AM05 predicts that SrRuO₃ (No. 140) has a net magnetization of 0.31 μ_B/atom. As measured, SrRuO3 (GdFeO3-type orthorhombic perovskite, Pnma) has a saturation moment per atom of 0.32 μB (approximate).
DFT-PBEsol gives NaBiTi₂O₆ (No. 146) (-0.8% axial strain in the [0001] direction) a static k value of 77.6. Measurements on unstrained Na0.5Bi0.5TiO3 (rhombohedral perovskite, R3c) find a static permittivity of 150 (ceramic, 10 K, IR and THz spectroscopy).
DFT-r2SCAN gives HfZr3O8 (C222) a static k value of 14.5.
DFT-r2SCAN gives ordered W₀.₈₇₅Mo₀.₁₂₅ (No. 115) (+1% axial strain in the [110] direction) a strain energy per atom of 1.589 meV atom⁻¹ and a uniaxial stress (tension positive) of 3.064 GPa.
DFT (LDA) predicts that SnSi3C4 (Amm2) has a computed band gap E_g of 0.85 eV.
DFT (LDA) predicts that half-Heusler MgCuSn has a ΔE_f of -0.22 eV atom⁻¹.
DFT-r2SCAN gives ThAl (No. 63) a unit-cell edge length a of 4.489 Å, a unit-cell edge length b of 11.46 Å, a lattice parameter c of 4.183 Å, a crystal density of 7.999 g/cm³, an average nearest-neighbor distance of 2.911 Å and a distance from thorium to the closest atom in its first coordination shell of 3.181 Å. Measurements on it find a = 4.42 Å (on the paper's own axes) and a density of 8.111 g/cm³ (X-ray density).
LAK predicts that AlBNSb (No. 156) has an average DOS within approximately ±0.2 eV of the Fermi level of 0.069 states/eV per atom.
DFT-PBE predicts that NbO₂ (No. 88) has a computed band gap E_g of 0.24 eV. In the lab, NbO2 (distorted rutile, body-centred tetragonal, I41/a) shows a band gap of 0.85 eV (film, optical absorption).
DFT-r2SCAN predicts that PdPtGeSi (No. 31) has a computed band gap E_g of 0.00 eV.
PET-OMat-S (machine-learned potential) predicts that AuAg2In (P3m1) (+2.4% biaxial strain in the (11-20) plane, other dimensions held) has a strain energy per atom of 10.90 meV atom⁻¹ and a direction-averaged in-plane stress σ_ip (positive for tension) of 3.476 GPa.
HSE06@PBE gives Li₂Pt₄BiAsO₈ (No. 99) a computed minimum direct band gap of 2.043 eV.
PBE+D3(BJ) predicts that ReNbMo₂S₈ (No. 187) has an average DOS within approximately ±0.4 eV of the Fermi level of 0.397 states/eV per atom, a spin polarization ratio near the Fermi energy of 8.90 % and a highest spin magnetic moment among all atomic sites of 0.333 Bohr magnetons.
DFT-r2SCAN predicts that HfPN₃ (No. 38) has a Debye temperature from elastic constants of 481.6 K.
DFT-PBEsol gives Al2PAs (R3m) (on the lattice of Ga2PAs) a single-crystal elastic constant C33 of 159.1 GPa, a single-crystal elastic constant C44 of 37.37 GPa, a Poisson's ratio (Voigt–Reuss–Hill average) of 0.284, a polycrystalline longitudinal sound velocity of 6.734 km s⁻¹, a v_t (polycrystal) of 3.699 km s⁻¹ and a Debye temperature from elastic constants of 442.6 K.
DFT-PBE gives naquite (FeSi) (pressure: 16 GPa) an average volume per atom of 10.3 Å3/atom.
DFT (LDA) gives ordered K₀.₅Li₀.₅Se (No. 194) a directional harmonic mean hole mass ⟨1/m_h*⟩⁻¹ of 0.815 m0.
DFT-PBE predicts that Sr₂HfZrO₆ (No. 87) has a frequency of the lowest Γ-point optical mode (negative values denote imaginary frequencies) of -72.77 1/cm.
DFT-r2SCAN gives β-Ge₃N₄ (P63/m before relaxation) (remark: doubtful: it includes the strain energy of another functional's geometry) a ΔE_f of -0.16 eV atom⁻¹. When Ge3N4 (phase not stated) is measured, the formation enthalpy is -65.27 kJ/mol (298 K).
DFT-PBEsol predicts that marcasite FeTe2 (Pnnm) has a polycrystalline shear modulus in the Voigt-Reuss-Hill approximation of 81.72 GPa, a Young's modulus E in the Hill approximation of 196.8 GPa, a Poisson's ratio (Voigt–Reuss–Hill average) of 0.204, a polycrystalline longitudinal sound velocity of 5.102 km s⁻¹, a v_t (polycrystal) of 3.110 km s⁻¹ and a Debye temperature from elastic constants of 374.4 K.
DFT-PBEsol gives InGa₃Al₂N₆ (No. 8) (-1% axial strain in the [010] direction) an average volume per atom of 11.6 Å3/atom.
MACE-MPA-0 (machine-learned potential) gives ordered NiSe₀.₂₅Te₀.₇₅ (No. 164) (ordering with P3̄m1 symmetry, 50% of pairs unlike) a polycrystalline shear modulus in the Voigt-Reuss-Hill approximation of 26.25 GPa, a Young's modulus E in the Hill approximation of 72.37 GPa, a max. Γ phonon freq. (computed cell) of 202.7 1/cm and a configurational energy (P6̄m2 ordering taken as zero) of -0.425 meV atom⁻¹.
PBE0 predicts that Na3As (P63/mmc) (on the lattice of Na3Sb) has a computed minimum direct band gap of 0.963 eV.
GFN1-xTB (tight binding) predicts that W₂MoS₃Se₃ (No. 8) (-1.6% isotropic strain within the (001) plane) has a strain energy per atom of 4.306 meV atom⁻¹ and a direction-averaged in-plane stress σ_ip (positive for tension) of -2.529 GPa.
DFT-PBEsol predicts that CaF2 (Fm-3m) (+6.75% shear strain between [001] and [110]) has an average nearest-neighbor distance of 2.295 Å, a distance from fluorine to the closest atom in its first coordination shell of 2.295 Å and a maximum first-shell bond length around fluorine of 2.404 Å.
RPBE gives CaPd₂As₂ (No. 139) (using the BaPd₂As₂ cell parameters) an average DOS within approximately ±0.2 eV of the Fermi level of 0.474 states/eV per atom.
DFT-PBEsol predicts that Sc₂Pd₃Al₃ (No. 115) (remark: without LO-TO splitting) has a highest phonon wavenumber at q = 0 (without LO–TO splitting) of 356 1/cm.
TPSS predicts that Ba2ZrPbO6 (P4/mmm) has a computed band gap E_g of 0.67 eV.
DFT-PBE gives FeNiO₃ (No. 148) (-1% isotropic strain within the (101̄0) plane) an average DOS within approximately ±0.2 eV of the Fermi level of 0.605 states/eV per atom, a highest spin magnetic moment among all atomic sites of 1.270 Bohr magnetons, a strain energy per atom of 2.018 meV atom⁻¹ and a direction-averaged in-plane stress σ_ip (positive for tension) of -3.345 GPa.
DFT-PBE gives zinc-blende HgO a computed band gap E_g of 0.00 eV. In experiments on HgO (Pnma), the band gap is 2.21 eV (300 K).
HSE06@PBE predicts that ordered Sn₀.₂Si₀.₈C (No. 156) (+3% [11̄00] uniaxial strain, lateral dimensions fixed) has a computed minimum direct band gap of 3.420 eV.
PET-OMat-S (machine-learned potential) gives AuInSn₂ (No. 164) a polycrystalline shear modulus in the Voigt-Reuss-Hill approximation of 6.82 GPa, a Young's modulus E in the Hill approximation of 19.00 GPa, a single-crystal elastic constant C11 of 44.48 GPa, a single-crystal elastic constant C12 of 33.56 GPa, a single-crystal elastic constant C13 of 25.36 GPa and a single-crystal elastic constant C33 of 28.32 GPa.